DFT results

Formula; Space group; System; Method; Remark; Computed smallest direct gap [eV]; experiment
ordered Sn0.5Ge0.5HfO4; Cmm2; at 6 GPa; PBE0; -; 5.009; -
wurtzite ZnS; P63mc; -; AM05; -; 2.064; band gap 3.91 eV (2H, 2 K, gap at Gamma)
ordered YSc0.5Al0.5N2; R3m; +1.5% shear strain between [1-100] and [11-20]; PBEsol; doubtful: the gap is so narrow that the bands may be crossed or inverted; 1.033; -
ordered Ga0.5Sc0.5N; P-4m2; -; PBE; -; 2.619; -
rutile-type zirconium oxide; P4_2/mnm; +1% biaxial strain in the (001) plane, other dimensions held; HSE06@PBE; -; 5.580; unstrained ZrO2 (monoclinic, P21/c): smallest direct gap 5.3 eV (electron energy loss spectroscopy)
ordered W0.5Mo0.5Te2; P-6m2; at 1 GPa; GW (G0W0@PBEsol); -; 1.235; -
ordered Cd0.5Zn0.5S; P3m1; +1.2% biaxial strain in the (0001) plane; PBE; -; 1.324; -
CdI2-type hafnium disulphide; -; -; r²SCAN+rVV10; -; 2.187; -
Pb2ZrGeO6; Amm2; -1.2% biaxial strain in the (100) plane; HSE06; -; 3.585; -
HfZr2TiO8; Pm; +1% uniaxial strain along [001], other dimensions held; LDA; -; 3.562; -
MnTe; P63/mmc; -0.5% biaxial strain in the (0001) plane; r2SCAN; doubtful: the gap is so narrow that the bands may be crossed or inverted; 0.763; unstrained MnTe (NiAs type, P63/mmc): smallest direct gap 1.3 eV (approximate)
Rb2PbCdCl6; P4/mmm; at 3 GPa; HSE06@PBE; -; 2.573; -
Ga4NP3; P-4m2; +2.25% shear strain between [100] and [001]; PBE0@PBE; -; 1.905; -
ZrGeSi2O8; C2/m; +0.8% biaxial strain in the (001) plane; GW (G0W0@PBE); -; 4.927; -
ScGa2Al3N6; P3m1; -; PBE; -; 2.864; -
antifluorite rubidium selenide; Fm-3m; at 2 GPa; GW (G0W0@PBE); -; 3.959; -